Simulation summary

In3Sn (space group Cm), (010) surface, 8.3 Å film by r2SCAN+D3(BJ)+SOC (remark: doubtful: it includes the strain energy of another functional's geometry) => surface energy 0.37 J/m²
K₂AgTaS₄ (space group No. 70) by PBE => volume 29.2 Å³ per atom [observed: volume 27.69 Å³/atom (diffraction)]
LaSO (110) (space group No. 64), 8.0 Å thick film by revTPSS (remark: doubtful: it includes the strain energy of another functional's geometry) => surface energy 0.93 J/m²
TaTiSi2, (100) film, about 7 Å thick (on the ordered crystal's own axes), with V for the outermost Ti by PBE => density of states within about 0.2 eV of the Fermi level 0.812 states/eV per atom, spin polarisation near the Fermi level 1.76 %
GeSi₂O₆ (space group No. 5), neutral vacant oxygen site (site 2 of 3), relative to the pure elements, supercell of 36 atoms by r2SCAN => defect formation energy 4.41 eV
BP, neutral vacant phosphorus site in a sheet, 32-site supercell by PBE => height between the outermost atoms 0.000 Å, mean outward shift of the defect site's first shell of neighbours -0.079 Å, largest shift of a host atom 0.079 Å
TaSiC₂ (112̄0) (space group No. 160), 4.8 Å thick film by PET-OMat-S (machine-learned potential) => surface energy 1.92 J/m²
RbSbF6 (space group R-3), (11-20) surface, 3.9 Å film by LDA => ionization potential 9.76 eV
D019 Ti₃Al (0001), 11.5 Å thick film by PBEsol => surface energy 2.20 J/m²
NiCu₄Al₅ (010) (space group No. 8), 4.1 Å thick film by r2SCAN => surface energy 1.54 J/m²
PtPdSi2 (space group Pmn21), (100) surface, 5.3 Å film by PBE => density of states within about 0.4 eV of the Fermi level 0.447 states/eV per atom
NiCuSi (space group No. 216), silver substituting for copper, substitution level 1/8 by PBEsol => substitution energy 0.74 eV
CdI2-type SnSe₂, 2D form, number of layers: 1 by r2SCAN => ionization potential 6.28 eV
GaS (space group No. 166), 2D form, number of layers: 3 by PBEsol+D3(BJ) => ionization potential 5.79 eV [observed: GaS (P63/mmc): ionisation energy 6.5 eV (ultraviolet photoemission in ultrahigh vacuum)]
TiS (space group No. 187) by optB88-vdW (remark: doubtful) => density of states within about 0.2 eV of the Fermi level 0.214 states/eV per atom
MgZn3O4 (space group R-3m), (11-20) surface, 4.6 Å film by PBE => surface energy 1.66 J/m²